Simulation summary

When Na₄Li₂W₃O₁₂ (C2/c) is calculated with r²SCAN, the magnetic moment per atom is 0.0 μB per atom.

When half-Heusler ZrNiSn is calculated with r²SCAN, the ΔE_f is -0.8 eV per atom.

When KBiO₂ (Cm) is calculated with HSE06, the calculated energy gap is 2.0 eV.

We ran crystal optics for second-harmonic generation (r2SCAN+rVV10's bands, shifted to HSE06's gap) on Pb2(BO3)F (P321) (wavelength: 1064) and found that its Δn(1064 nm) is 0.018.

We ran PET-OMAD, anharmonic (SCPH), static frequency at 300 K, on a structure that the potential relaxed and DFT didn't on KYSi (P4/nmm) (temperature: 300) and found that its static frequency of the lowest Γ-point optical phonon at 300 K from SCPH with a machine-learned potential is 53 1/cm.

When Ba2IrC2 (P-3m1) is calculated with PBE, the average volume per atom is 24 Å³/atom.

We ran r2SCAN+rVV10 on NaCu2S2 (Pnnm) and found that its transparency bandwidth above the lowest plasmon energy is 0.21 eV, its hyperbolic bandwidth is 1.38 eV, its C* value in CIELAB colour space is 28, its lightness in CIE L*a*b* colour space is 49, its red–green coordinate a* is 22 and its CIELAB b* is 16.

We ran r2SCAN+rVV10 on CsY4Se5 (R-3m) (no spin) and found that its ΔE_f is -2.0 eV per atom.

When scheelite-type BaMoO₄ is calculated with r²SCAN, the average volume per atom is 17 Å³/atom. Measurements on it find a volume of 16.67 Å³/atom (298 K, diffraction).

When Na₅Sr₄Nb₇O₂₄ (R3) is calculated with r²SCAN, the magnetic moment per atom is 0.0 μB per atom.

When defect chalcopyrite CdAl₂Te₄ is calculated with r2SCAN+rVV10, the m_h* along the heaviest direction is 0.85 mₑ, the energy separation between the highest and second-highest valence bands at the VBM k-point is 0.00 eV, the minimum CB to CB+1 separation ΔE_min around the CBM is 0.27 eV, the minimum splitting between the top two valence bands near the VBM is 0.00 eV, the magnitude of the exchange splitting of the conduction band edge is 0.00 eV and the depth of the highest opposite-spin valence state below the valence band maximum is 0.00 eV.

When NaHg (Fd3̄m) is calculated with PBE, the magnetic moment per atom is 0.0 μB per atom.